Simulation summary

Hf1 O6 Ru1 Sr2 (P4/mmm); SevenNet-0 (machine-learned potential) (remark: without LO-TO splitting); top optical phonon 703 cm⁻¹
InF3 (Pm-3m); DFT (LDA) (remark: doubtful; without LO-TO splitting); top optical phonon 573 cm⁻¹
rhombohedral Cr2S3; DFT (PBE) (remark: without LO-TO splitting); top optical phonon 348 cm⁻¹ [observed: highest zone-centre phonon = 363.5 cm⁻¹ (powder, Raman)]
Mg1 N2 Sn1 (P3m1); WC (remark: without LO-TO splitting); top optical phonon 643 cm⁻¹
HfTa2MoC4 (R3m); MACE-MPA-0 (machine-learned potential) (remark: without LO-TO splitting); top optical phonon 672 cm⁻¹
Al2 O6 Sn1 Sr1 (R32); rigid-ion Morse (force field) (remark: without LO-TO splitting); top optical phonon 877 cm⁻¹
Ge1 Si7 (P-43m), -1% strain applied along the [111] axis; MACE-MPA-0 (machine-learned potential) (remark: without LO-TO splitting); top optical phonon 416 cm⁻¹
cooperite (PtS); DFT (PBEsol) (remark: without LO-TO splitting); top optical phonon 477 cm⁻¹
Cs2PdI6 (I4/mmm), +1% biaxial strain in the (001) plane; MACE-MPA-0 (machine-learned potential) (remark: without LO-TO splitting); top optical phonon 195 cm⁻¹
wurtzite SiGe, -4.5% strain along [11-20], no Poisson relaxation; PW91 (remark: without LO-TO splitting); top optical phonon 420 cm⁻¹ [observed: Si0.5Ge0.5 (diamond-type random alloy, Fd-3m): highest zone-centre phonon = 490 cm⁻¹ (film, 300 K, Raman scattering)]
Mo3 Nb1 W2 (C2/m); PET-MAD-S 1.6 (machine-learned potential) (remark: without LO-TO splitting); top optical phonon 234 cm⁻¹
CdSnO3 (Cm); SevenNet-0 (machine-learned potential) (remark: without LO-TO splitting); top optical phonon 607 cm⁻¹
Rh1 Ru3 (Pm-3m); DFT (PBEsol) (remark: without LO-TO splitting); top optical phonon 182 cm⁻¹
Co1 Ni1 Pd2 (P3m1); EAM (force field) (remark: without LO-TO splitting); top optical phonon 276 cm⁻¹
Cd1 Cl2 Cs2 F2 (P4/mmm); PET-MAD-S 1.6+D3(BJ) (machine-learned potential) (remark: without LO-TO splitting); top optical phonon 252 cm⁻¹
O2 Sn1 (C2221); DFT (PBEsol) (remark: without LO-TO splitting); top optical phonon 911 cm⁻¹ [observed: O2 Sn1 (rutile, P42/mnm): highest zone-centre phonon = 782 cm⁻¹ (single crystal, B2g)]
Hg2 Te3 Zn1 (C2); DFT (PBE) (remark: without LO-TO splitting); top optical phonon 183 cm⁻¹
Bi1 Cl1 O2 Sr1 (Cmcm); DFT (LDA) (remark: without LO-TO splitting); top optical phonon 573 cm⁻¹
GeGaSbSe4 (I-4m2); PET-OMAD-S (machine-learned potential) (remark: without LO-TO splitting); top optical phonon 218 cm⁻¹
Cr3 N4 V1 (Pmmm); PET-OMat-S (machine-learned potential) (remark: not the ground state; without LO-TO splitting); top optical phonon 562 cm⁻¹
Hg1 Te1 (F-43m), under an applied pressure of 4 GPa; DFT (PBEsol) (remark: without LO-TO splitting); top optical phonon 132 cm⁻¹ [observed: Hg1 Te1 (zinc blende, F-43m): highest zone-centre phonon = 116 cm⁻¹ (film, 1.5 K, resonant Raman scattering)]
Al2 Ga1 N3 (P3m1), biaxially strained by +2% in the (11-20) plane, cell otherwise fixed; DFT (PBEsol) (remark: without LO-TO splitting); top optical phonon 733 cm⁻¹
Ge1 Se1, ultrathin sheet; DFT (PBE) (remark: without LO-TO splitting); top optical phonon 232 cm⁻¹
Li2 O1 (Pn-3m); rigid-ion Morse (force field) (remark: without LO-TO splitting); top optical phonon 966 cm⁻¹ [observed: Li2 O1 (antifluorite, Fm-3m): highest zone-centre phonon = 520 cm⁻¹ (powder, Raman spectroscopy)]
PdCo2Ni (P21/m); PET-OMat-S (machine-learned potential) (remark: without LO-TO splitting); top optical phonon 277 cm⁻¹
Bi1 Ga2 La1 O6 (P4/mmm); SevenNet-l3i5 (machine-learned potential) (remark: without LO-TO splitting); top optical phonon 683 cm⁻¹
K1 Lu1 S2 (R-3m), biaxially strained by +3% in the (10-10) plane, cell otherwise fixed; DFT (r2SCAN) (remark: without LO-TO splitting); top optical phonon 273 cm⁻¹ [observed: unstrained K1 Lu1 S2 (R-3m): highest zone-centre phonon = 287 cm⁻¹ (single crystal, 300 K, Raman)]
As2 Co1 Mn1 V2 (R3m); DFT (PBE) (remark: without LO-TO splitting); top optical phonon 332 cm⁻¹
cubic BaTiO3 (Pm-3m); DFT (LDA) (remark: without LO-TO splitting); top optical phonon 477 cm⁻¹ [observed: BaTiO3 (tetragonal perovskite, P4mm): highest zone-centre phonon = 520 cm⁻¹ (powder, 300 K, Raman spectroscopy)]
Ga2 In1 N3 (Immm); DFT (PBE) (remark: without LO-TO splitting); top optical phonon 549 cm⁻¹
Al1 As1 B1 N1 (P-6m2); DFT (LDA) (remark: without LO-TO splitting); top optical phonon 959 cm⁻¹
MoSi2-type Au2Al, -1% strain applied along the [001] axis; PET-OMat-S (machine-learned potential) (remark: without LO-TO splitting); top optical phonon 177 cm⁻¹